Simulation summary

When In$_{2}$Bi$_{2}$S$_{5}$ [P-3m1] (in the In$_{2}$Bi$_{2}$Se$_{5}$ lattice) is calculated with HSE06+D3(BJ), the theoretical electronic band gap is 0.00 eV.
We ran evGW@r2SCAN on ordered As$_{2}$Se$_{1.5}$Te$_{1.5}$ [Cm] and found that its theoretical electronic band gap is 0.73 eV. Experimentally, As2Se1.5Te1.5 (alloy, amorphous) has an optical gap of 0.94 eV (optical absorption edge).
We ran hybrid DFT (HSE06) on chalcopyrite BeGeAs$_{2}$ and found that its theoretical electronic band gap is 1.32 eV.
When BaZrN$_{2}$ [I-42d] is calculated with optB86b-vdW, the theoretical electronic band gap is 2.25 eV. In experiments on BaZrN2 (P4/nmm), the band gap is 1.97 eV (polycrystal, optical absorption edge).
When W$_{2}$MnCr$_{3}$ [Amm2] is calculated with HSEsol, the theoretical electronic band gap is 0.00 eV.
When NiAs-type MgTe [P63/mmc] (+3% biaxial strain in the (11-20) plane, other dimensions held) is calculated with DFT-PBEsol, the theoretical electronic band gap is 0.79 eV. In the lab, unstrained MgTe (phase not stated) shows a band gap of 3.49 eV.
We ran HISS on BaSr$_{2}$MgAg$_{2}$ [I4mm] and found that its theoretical electronic band gap is 0.00 eV.
We ran DFT-PBEsol on Hf2ZrPt [P4/mmm] and found that its theoretical electronic band gap is 0.00 eV.
When TiMoSi$_{3}$C$_{5}$ [P3m1] (+2% biaxial strain parallel to (0001), zero out-of-plane strain) is calculated with hybrid DFT (HSE06), the theoretical electronic band gap is 0.00 eV.
We ran PBEsol+SOC on Al$_{4}$GaInP$_{6}$ [#156] (-2% isotropic strain within the (0001) plane) and found that its theoretical electronic band gap is 0.71 eV.
When ScIn$_{2}$AlN$_{4}$ [Amm2] is calculated with DFT (r2SCAN), the theoretical electronic band gap is 1.65 eV.
When ordered Mg$_{0.75}$Zn$_{0.25}$O [P3m1] is calculated with PBEsol0, the theoretical electronic band gap is 4.46 eV.
We ran PBEsol+D3 on ordered K$_{0.4}$Na$_{0.6}$H [C2/m] and found that its theoretical electronic band gap is 3.06 eV.
When Pd$_{2}$Au$_{3}$In$_{3}$ [P-62m] is calculated with SOGGA11, the theoretical electronic band gap is 0.00 eV.
We ran DFT-PBEsol on hcp Ru [P63/mmc] (+3% uniaxial strain along [11-20], other dimensions held) and found that its theoretical electronic band gap is 0.00 eV. Measurements on unstrained Ru (hexagonal, P63/mmc) find a band gap of 0 eV (a metal, no gap).
When BaAg2SnS4 [I222] (-3.6% uniaxial strain along [010]) is calculated with GW (G0W0 from HSE06), the theoretical electronic band gap is 1.71 eV. When unstrained BaAg2SnS4 (orthorhombic, I222) is measured, the band gap is 1.88 eV (single crystal).
When SnGeSi$_{2}$O$_{8}$ [Immm] is calculated with TASK, the theoretical electronic band gap is 4.31 eV.
We ran GW (G0W0 from HSE06) on MgHfIrAl [F-43m] and found that its theoretical electronic band gap is 1.55 eV.
We ran hybrid DFT (HSE06) on W$_{2}$SeS$_{2}$Te [Cm] and found that its theoretical electronic band gap is 0.90 eV.
When AuPS$_{2}$ [Cm] is calculated with r2SCAN+D3(BJ), the theoretical electronic band gap is 0.64 eV.
When In$_{5}$N$_{2}$P$_{2}$As [Imm2] is calculated with r2SCANh, the theoretical electronic band gap is 0.38 eV.
When Mg$_{4}$IrPtSi$_{2}$ [P-6m2] is calculated with hybrid DFT (HSE06), the theoretical electronic band gap is 0.00 eV.
When rock-salt ZnO [Fm-3m] is calculated with TPSS, the theoretical electronic band gap is 1.12 eV. Measurements on ZnO (hexagonal) find a band gap of 3.2 eV (300 K, direct).
When inverse perovskite Ba3PbO [Pm-3m] (on the lattice of Ba3SnO) is calculated with B3PW91, the theoretical electronic band gap is 0.00 eV.